Computed values

DFT (PBEsol) gives cesium lead chloride in R3m, No. 160 (+1% biaxial strain parallel to (0001)) an energy relative to the unstrained cell of 0.427 meV/atom and a mean in-plane stress, positive in tension of 0.205 GPa. DFT (PBEsol) gives CoRhNiAl3 in P3m1 (on the lattice of IrRhNiAl3) a net moment of 0.13 μB per atom. PBE0@PBE gives PtS in P42/mmc a theoretical band gap of 2.30 eV. Experiment gives PtS (P42/mmc) an optical gap of 0.8 eV (tetragonal, B17, polycrystal). DFT (PBEsol) gives vacancy-ordered double perovskite potassium hexachlorotitanate (uniaxial strain ε = +0.8% along [110]) an energy relative to the unstrained cell of 0.029 meV/atom and a uniaxial stress, positive in tension of 0.158 GPa. r2SCAN meta-GGA predicts that ZrAu in Pm-3m has a volume of 19.9 Å³ per atom. WC predicts that HgSnCO in R3m, No. 160 ([1-100]–[0001] shear strain: +5.4%) has a lowest optical phonon at the zone centre (negative if imaginary) of 32.97 cm⁻¹. DFT (PBEsol) predicts that RuCuAl₂ in P4/mmm, No. 123 (remark: without LO-TO splitting) has a top optical phonon of 411 cm⁻¹. GW (G0W0@PBE) gives c-boron nitride (-1.5% biaxial strain parallel to (111)) a theoretical smallest direct gap of 10.77 eV. In experiments on BN (hexagonal layered, P63/mmc), the smallest direct gap is 6.36 eV (film, 300 K, photocurrent excitation spectroscopy). HSE06@PBE predicts that Na₅AuSb₂ in R-3m, No. 166 has a theoretical band gap of 0.78 eV. DFT (PBEsol) predicts that WRuO4 in P-421m (remark: doubtful: the gap is so narrow that the bands may be crossed or inverted) has a theoretical band gap of 0.06 eV. DFT (PBEsol) predicts that zirconium titanate in C2/m, No. 12 (-1% biaxial strain parallel to (001)) has a mean electron mass of 0.74 electron masses. SevenNet-l3i5 (machine-learned potential) gives monoclinic Ba₂BiTaO₆ a volume of 16.2 Å³ per atom. r2SCAN meta-GGA predicts that LiFeAs₂O₇ in C2, No. 5 has a net moment of 0.00 μB per atom. r2SCAN meta-GGA predicts that TiSn₄S₉Se in P3m1, No. 156 (remark: doubtful: it includes the strain energy of another functional's geometry) has an energy of formation of -0.66 eV per atom. MACE-MPA-0 (machine-learned potential) gives FeCoSi₄ in Imma, No. 74 a shear modulus (Hill average) of 38.98 GPa, a Young's modulus (Hill average) of 108.4 GPa, a highest zone-centre vibration of the computed cell of 332.4 cm⁻¹ and an energy relative to the R-3m order of -0.457 meV/atom. PET-OMAD-S+D3(BJ) (machine-learned potential) gives AsPS₃ in C2/m, No. 12 a shear modulus (Hill average) of 31.01 GPa, a Young's modulus (Hill average) of 70.60 GPa and a Poisson's ratio (Hill average) of 0.138.